First-principles data

Calculations on ScPt2 (I4/mmm, #139) with PET-OMat-S (machine-learned potential) yield a lowest optical phonon at the zone centre (negative if imaginary) of 57.72 cm⁻¹.
With GW (G0W0 from PBE), we obtain for ZrSi3C4 (P-4m2) a computed smallest direct gap of 1.434 eV.
With DFT (r2SCAN), we obtain for Ga2AlPSb2 (P3m1, #156) ((10-10) biaxial strain, ε = +1%) (remark: without LO-TO splitting) a highest zone-center phonon of 345 cm-1.
With DFT (PBEsol), we obtain for MgZn3Se4 (Pm, #6) a volume of 23.3 Å³/atom.
With DFT (r2SCAN), we obtain for silver aluminum telluride (AgAlTe2) (P42/m, #84) a formation energy of -0.36 eV/atom.
With DFT (r2SCAN), we obtain for Hf2PtH2 (I4/mmm, #139) a density of 14.67 g/cm³, a mean distance to the nearest neighbour of 2.233 Å, a lattice constant a of 3.230 Å, a lattice constant c of 12.02 Å and a mean distance from the Pt site to its 20 nearest neighbours of 3.148 Å.
Calculations on rock-salt BaSe (Fm-3m) with PET-OMat-S (machine-learned potential) yield a mean lattice thermal conductivity at 300 K of 6.448 W/(m K) and a mean lattice thermal conductivity at 300 K with a single isotope of each element of 6.576 W/(m K).
Calculations on BaScGa (P4/nmm, #129) with DFT (r2SCAN) yield a formation energy of -0.47 eV/atom.
Calculations on BaPdO3 (R-3, #148) with DFT (r2SCAN) (remark: doubtful: two programs disagree under PBEsol) yield a hole mass (harmonic mean over directions) of 3.136 m_e.
Calculations on RbTlTeSe4 (Cm, #8) (fixed KTlTeSe4 cell) with DFT (r2SCAN) yield a mean distance to the nearest neighbour of 2.719 Å and a mean distance from the Rb site to its 10 nearest neighbours of 3.557 Å.
Calculations on SrCuGe (P-6m2) with hybrid DFT (HSE06) yield a density of states within about 0.2 eV of the Fermi level of 0.492 states/eV per atom and a mean Fermi velocity of 5.877 10⁵ m/s.
Calculations on Sc2ZrN (Immm, #71) with BEEF-vdW yield a density of states within about 0.2 eV of the Fermi level of 0.916 states/eV per atom and a mean Fermi velocity of 2.664 10⁵ m/s.
With DFT (LDA), we obtain for HfCu4ZnAl2 (P4/mmm) a formation energy of -0.23 eV/atom.
With PET-OMAD-S (machine-learned potential), we obtain for In3GaAlAs5 (R3m, #160) an elastic constant C44 of 24.49 GPa, a Poisson's ratio (Hill average) of 0.289, a Vickers hardness (empirical estimate) of 4.204 GPa, a longitudinal speed of sound in a polycrystal of 4.250 km/s, a transverse speed of sound in a polycrystal of 2.314 km/s and an elastic Debye temperature of 259.2 K.
Calculations on Sc2InAuO6 (P-1, #2) with MACE-MPA-0 (machine-learned potential) yield a transverse speed of sound in a polycrystal of 2.813 km/s and an elastic Debye temperature of 407.2 K.
Calculations on Al4PAs2Sb (I-42m, #121) with GFN1-xTB (tight binding) yield a bulk modulus of 70 GPa.
With DFT (PBEsol), we obtain for Y2Zn6In (P-3m1) a bulk modulus of 82 GPa.
Calculations on iridium monoboride (IrB) (I41md, #109) with hybrid DFT (HSE06) yield a computed band gap of 0.00 eV.
With DFT (r2SCAN), we obtain for MoCoSi (P-62m, #189) (remark: doubtful) a resistivity from phonons at 300 K (in the basal plane) of 111.3 μΩ cm, a resistivity from phonons at 300 K (along c) of 120.2 μΩ cm, an electron-phonon coupling constant λ of 0.313 and an electrons' mean free path at 300 K of 2.411 nm.
Calculations on WVS3Te (P3m1) with HSE06+D3(BJ) yield a formation energy of -0.86 eV/atom.
Calculations on NaAsH2 (Cm, #8) with DFT (LDA) yield a volume of 15.0 Å³/atom.
Calculations on Ba3As2P (P-62m, #189) with r2SCAN+D3(BJ) yield an electron effective mass of 0.28 m_e.
Calculations on CuCd2GaSe4 (I-42m, #121) with HISS+SOC yield a computed smallest direct gap of 1.758 eV.
Calculations on WMoSe4 (Cm, #8) with HSE06+D3 yield a computed band gap of 1.53 eV. As measured, Mo0.5W0.5Se2 (monolayer, P63/mmc) has an optical gap of 1.63 eV (monolayer, 12 K, photoluminescence).
Calculations on BiAlO3 (R-3) (on the lattice of BiGaO3) with SG4 yield a computed band gap of 2.93 eV.
Calculations on Ta5TiN6 (Imm2, #44) with DFT (r2SCAN) yield a density of 12.77 g/cm³, a mean distance to the nearest neighbour of 2.059 Å, a lattice constant a of 5.813 Å, a lattice constant b of 8.962 Å, a lattice constant c of 5.176 Å and a mean distance from the Ti site to its 3 nearest neighbours of 1.999 Å.
Calculations on TaRh2Al3 (P4mm) with DFT (r2SCAN) yield a volume of 14.5 Å³/atom.
With DFT (r2SCAN), we obtain for Ti2ZnN (P63/mmc) a volume of 13.0 Å³/atom.
Calculations on SnPb2SiO8 (Immm, #71) with DFT (LDA) yield a volume of 11.8 Å³/atom.
Calculations on SrMg2As2 (C2/m, #12) with DFT (PBEsol) yield a bulk modulus of 51 GPa.
With DFT (PBEsol), we obtain for MgCoGe (P4/nmm, #129) ((001) biaxial strain, ε = -0.75%) a density of states within about 0.2 eV of the Fermi level of 0.556 states/eV per atom, an energy relative to the unstrained cell of 0.799 meV/atom and a mean in-plane stress, positive in tension of -1.438 GPa.
With hybrid DFT (HSE06), we obtain for SrCaTi2N4 (P4mm) a volume of 13.9 Å³/atom.